Simulation summary

Crystal, Space group, Case, experiment, Theory, Atomic volume [A^3/atom]
B4 magnesium oxide, -, "biaxial ε∥ = -3%, (11-20) plane", "unstrained MgO (Fm-3m): volume = 9.33 Å³/atom (298 K, diffraction)", MACE-MPA-0 (machine-learned potential), 11.8
SiSn3, P3m1, -, -, rVV10, 32.4
Al2AsSb, P4/mmm, pressure: 2 GPa, -, LDA, 19.8
La2RhZn, P4/mmm, -, -, PBE, 24.9
S3SeZn4, P-43m, -, -, SevenNet-0+D3(BJ) (machine-learned potential), 20.3
orthorhombic dinickel germanide, -, "biaxial ε∥ = -0.75%, (001) plane", -, PBEsol, 11.5
inverse perovskite CInSc3, -, -, -, PBEsol, 18.2
TiMo2NbS8, P3m1, -2% uniaxial strain along [1-100], -, PBE+D3(BJ), 17.6
GeO4Sn, Cmmm, "biaxial ε∥ = -1%, (001) plane", -, LDA, 10.2
cubic potassium hexabromostannate, Fm-3m, -, -, LDA, 29.9
CoFe2Ni, Fm-3m, pressure: 12 GPa, -, SevenNet-l3i5 (machine-learned potential), 10.3
D019 SnTi3, -, -, -, TPSS, 17.6
O5TaV, I4mm, -, O5TaV (Pnma): volume = 16.19 Å³/atom (diffraction), PW91, 17.3
spinel trinickel tetrasulfide, -, -, volume = 16.05 Å³/atom (diffraction), PET-OMat-S (machine-learned potential), 15.0
AlInP2, P-4m2, "biaxial ε∥ = +0.5%, (001) plane", -, GFN1-xTB (tight binding), 23.8
S5Se3Sn3Ti, P3m1, [1-100] axis strained uniaxially by +1.2%, -, PBE+D3(BJ), 22.8
CaH2InN, P-6m2, pressure: 3 GPa, -, vdW-DF-cx, 17.3
SrZrNi4P4, C2/m, -0.5% biaxial strain in the (100) plane, -, PET-OMat-S (machine-learned potential), 14.1
Fe3Lu2O9Y, Cmc21, -, -, PBE+U, 12.4
HfTiO4, I41/a, -, -, PBEsol, 10.5
In2PAs, Cm, -, -, PBE+D3(BJ), 27.1
AlCaHSi, P3m1, -, -, optB88-vdW, 17.4
Mg2S3Te3Zn4, P3m1, -, -, PBEsol, 24.8
GePd2Si, P21/m, -, -, PBEsol, 15.5